We ran DFT (PBEsol) on the (11-20) surface plane of Li4MgHg2Ge in R3m (4.6 Å thick film) and found that its surface energy is 0.67 J/m².

We ran DFT-LDA on the (11-20) surface plane of ScInAl2N4 in P3m1 (5.0 Å thick film) and found that its computed smallest direct gap is 1.216 eV.

When the (010) surface plane of LiCa4GaAs4 in Cm (8.5 Å thick film) is calculated with DFT (PBE), the electron affinity (EA) is 3.35 eV.

We ran r2SCANh on HgSnCO in R3m and found that its computed smallest direct gap is 0.255 eV.

We ran DFT (PBE) on ZrN in P63/mmc and found that its formation enthalpy is -1.41 eV/atom. Experimentally, ZrN (Fm-3m) has a formation enthalpy of -87 kcal/mol (298 K).

We ran PW91 on the (0001) surface plane of rhombohedral LaOF (6.7 Å thick film) and found that its E_vac − E_VBM is 5.61 eV.

We ran DFT (PBE) on the (100) surface plane of ZnSiO3 in C2/m (17.8 Å thick film) and found that its avg. NN distance rNN is 1.812 Å, its z_max − z_min of the slab's atomic positions is 17.13 Å and its minimum nearest-neighbour distance is 1.660 Å.

We ran r2SCAN meta-GGA on a nanosheet of InTaS2Se2 in Pm (2 ML) (remark: doubtful) and found that its E_vac − E_VBM is 5.87 eV.

We ran DFT (PBE) on L10 NiFe and found that its cell volume per atom is 11.3 A^3/atom. Experimentally, it has a volume of 11.49 Å³/atom (diffraction).

When GaAlPSb in P2221 is calculated with revPBE, the mh* (harmonic average over directions) is 0.195 m_0.

When Cu2NF in P-4m2 is calculated with DFT (PBEsol), the electronic DOS in a window of about ±0.4 eV centered on the Fermi energy is 0.367 states/eV per atom.

We ran DFT (PBEsol) on a neutral vacancy on the P sublattice (VP) (site 5 of 6) in In3Ga2AlP6 in P3m1 (36-atom host supercell) and found that its maximum atom-resolved spin moment is 0.073 Bohr magnetons.